Calculated properties

According to PBEsol+D3(BJ), InAlO₃ in R3m has a formation energy of -2.40 eV per atom. According to HISS, CaTiPt₂Ga in I4̄m2 has a calculated band gap of 0.00 eV. At the DFT (LDA) level, CdZnSi2SbP3 in P1 (at 8 GPa) shows a calculated smallest direct gap of 0.799 eV. At the PET-MAD-S 1.6 (machine-learned potential) level, NbCuZn in P-6m2 shows a shear modulus (Hill average) of 58.08 GPa, a Young's modulus (Hill average) of 153.1 GPa, an elastic constant C11 of 228.5 GPa, an elastic constant C12 of 90.07 GPa, an elastic constant C13 of 112.0 GPa and an elastic constant C33 of 179.7 GPa. According to PET-OMAD-S (machine-learned potential), InCdBiCl6 in P312 has a volume of 30.9 Å³ per atom. According to MS-B86bl, Ba₂SrCaS₄ in P2/m has a calculated band gap of 2.68 eV. According to r2SCANh, Mg3BN3 in P4/mmm (at 4 GPa) has a calculated band gap of 1.27 eV. At the SevenNet-0 (machine-learned potential) level, YCuInGa₄ in P4/mmm shows an elastic constant C44 of 6.90 GPa, a Poisson's ratio (Hill average) of 0.410, a longitudinal speed of sound in a polycrystal of 3.315 km/s, a transverse speed of sound in a polycrystal of 1.294 km/s and an elastic Debye temperature of 162.8 K. At the DFT-PBEsol level, GaAlO₃ in R3c shows a formation energy of -2.51 eV per atom. According to PET-OMAD-S (machine-learned potential), Mg₂NbN₃ in C2/c has a highest zone-centre vibration of the computed cell of 767.5 cm⁻¹. At the r2SCAN+rVV10 level, AlTe in R-3m (+0.75% biaxial strain in the (0001) plane) shows a volume of 31.8 Å³ per atom. At the DFT-PBEsol level, In₂Te in R3̄m shows a volume of 29.7 Å³ per atom. According to DFT (r2SCAN), KCaClBr₂ in Cmcm has a mean electronic relative permittivity of 2.797 and a long-wavelength refractive index (mean over directions) of 1.673. According to HISS, β-PdCu (ε_biax = -0.5% in the (111) plane) has a lowest optical phonon at the zone centre (negative if imaginary) of 208.0 cm⁻¹. According to DFT-PBEsol, Cd4HgO5 in I4/m has a bulk modulus of 143 GPa. According to r2SCAN+D3(BJ)-ATM+SOC, WPtAg in P4/nmm (+2.4% (001) biaxial strain, out-of-plane dimension fixed) has a density of states within about 0.2 eV of the Fermi level of 0.408 states/eV per atom, an energy relative to the unstrained cell of 27.45 meV/atom and a mean in-plane stress, positive in tension of 10.77 GPa. At the hybrid DFT (HSE06) level, CdMg₂S₂Se in R3m (2 GPa) shows a volume of 23.9 Å³ per atom. According to hybrid DFT (HSE06), Mo2SnN in R3m has a formation energy of 0.08 eV per atom. According to hybrid DFT (HSE06), Nb in Cccm has a density of states within about 0.2 eV of the Fermi level of 0.752 states/eV per atom. According to DFT-PBEsol, Co₄HfNbSi₄ in Cmmm has a bulk modulus of 214 GPa. At the DFT (r2SCAN) level, Na₃Ag₃Sb₂ in R3̄m shows a density of 5.106 g/cm³, a mean distance to the nearest neighbour of 2.972 Å, a lattice constant a of 5.700 Å, a lattice constant c of 22.06 Å and a mean distance from the Na site to its first shell of neighbours of 3.605 Å. According to hybrid DFT (HSE06), ZrPdSi₂ in R3̄m has a lowest optical phonon at the zone centre (negative if imaginary) of 149.5 cm⁻¹. At the DFT-PBEsol level, CaMg in Pm3̄m shows a volume of 30.2 Å³ per atom. According to rVV10, Na₂MoBr₆ in R3̄ (-1.5% uniaxial strain parallel to [112̄0]) has a magnetic moment of 0.22 μB per atom. According to DFT-PBEsol, PtAg in P-6m2 has a resistivity times mean free path, ρλ (in the basal plane) of 7.330 10⁻¹⁶ Ω m² and a resistivity times mean free path, ρλ (along c) of 12.89 10⁻¹⁶ Ω m². According to MS0, Ca2NF in I41/amd has a formation energy of -2.07 eV per atom. According to r2SCAN+D3(BJ), ScBiO₃ in C2/m has a static dielectric constant of 25.6. At the Hartree-Fock level, Mg₄HgSTe₄ in R3m shows a calculated smallest direct gap of 6.747 eV. At the r2SCAN+D4 level, MgInAlSe₂S₂ in C2 shows an electron effective mass of 0.28 electron masses. At the SevenNet-l3i5 (machine-learned potential) level, silicon carbide in P6₃/mmc shows an energy relative to the P63mc structure of 875.0 meV/atom. At the DFT (r2SCAN) level, Sn2Ge2SSe3 in R3m (+1.5% uniaxial strain along [11-20], other dimensions held) shows an energy relative to the unstrained cell of 1.465 meV/atom and a uniaxial stress, positive in tension of 1.205 GPa. At the HISS level, WC-type zirconium monosulfide shows a volume of 17.5 Å³ per atom. Measurements on ZrS (P4/nmm) find a volume of 19.88 Å³/atom (diffraction).